First-principles data

CaRuN3 (Cmcm); r²SCAN; volume per atom 13.7 Å^3/atom
LaHgPb intermetallic (P63mc, no. 186); GGA-PBEsol; volume per atom 27.9 Å^3/atom
SrAu4Sn intermetallic (F-43m, no. 216); AM05; volume per atom 21.1 Å^3/atom
IrCo2PdGa4 intermetallic (C2/m, no. 12), C2/m-type ordering; r²SCAN; volume per atom 13.2 Å^3/atom
Au7Cu2In2 intermetallic (Immm, no. 71), +1.5% (001) biaxial strain; r²SCAN; volume per atom 18.1 Å^3/atom
Pt3S4Se4Ti (P3m1, no. 156), at 1 GPa; r²SCAN+D3(BJ); volume per atom 19.7 Å^3/atom
GaHgSbTe (R3m, no. 160); SG4; volume per atom 31.2 Å^3/atom
Cu8Ga4Mn2TiZr (I4/mmm, no. 139); r²SCAN; volume per atom 13.6 Å^3/atom
C4GeN4O4 (P21/c, no. 14); rVV10; volume per atom 14.2 Å^3/atom
O8P2TiZn (C2/m, no. 12); MACE-MPA-0 (machine-learned potential); volume per atom 12.6 Å^3/atom
Xe (xenon) (Fm-3m, no. 225); LDA; volume per atom 49.3 Å^3/atom
Hf2Mn3Fe (R-3m), +1.5% biaxial strain in the (10-10) plane; SevenNet-l3i5 (machine-learned potential); volume per atom 14.5 Å^3/atom
WRhCoCu intermetallic (F-43m, no. 216); r²SCAN-L; volume per atom 13.2 Å^3/atom
CaAg2Si2 (calcium silver silicide) (I4/mmm, no. 139), +1.2% (100) biaxial strain; SevenNet-0 (machine-learned potential); volume per atom 19.7 Å^3/atom
AsBrC (R3m, no. 160); LDA; volume per atom 24.9 Å^3/atom
C3Cr2NTi2 (R-3m, no. 166); vdW-DF2; volume per atom 9.6 Å^3/atom
In7Te10 (indium telluride) (R32, no. 155); r²SCAN; volume per atom 38.0 Å^3/atom; vs experimental value: volume 35.52 Å³/atom (diffraction)
D022 trinickel aluminide; HISS (remark: doubtful: it relaxed to a cell whose proportions differ from the given one's by over 8%); volume per atom 10.9 Å^3/atom
PtCo3Al4 intermetallic (P4/mmm, no. 123); vdW-DF3-opt1; volume per atom 12.1 Å^3/atom
HfRhP (Pnma), -1.5% biaxial strain in the (001) plane; r²SCAN; volume per atom 14.7 Å^3/atom
As6Ga2InSb3 (P3m1, no. 156); r²SCAN+D3(BJ); volume per atom 28.7 Å^3/atom
La3Ni2S6 (lanthanum nickel sulfide) (I4/mmm, no. 139); HSE06; volume per atom 22.0 Å^3/atom
rhombohedral perovskite lanthanum cobalt oxide, -1% (0001) biaxial strain; GGA-PBEsol; volume per atom 10.7 Å^3/atom; vs experimental value: unstrained LaCoO3 (Pm-3m): volume 11.15 Å³/atom (diffraction)
C (carbon) (C2/m, no. 12), uniaxial [100] strain of +0.5%; SCC-DFTB (tight binding); volume per atom 6.1 Å^3/atom; vs experimental value: unstrained C (Fd-3m): volume 5.67 Å³/atom (293 K, diffraction)